K2ZrSi2O7 (P21/c): calculated and measured properties

### Density
| source | value | notes |
|---|---|---|
| r2SCAN meta-GGA | 3.32 g/cm³ | calculated |
| experiment | 3.28 g/cm³ | monoclinic, single crystal, X-ray density, X-ray diffraction |

### Volume
| source | value | notes |
|---|---|---|
| r2SCAN meta-GGA | 14.05 Å³/atom | calculated |
| experiment | 14.20 Å³/atom | diffraction |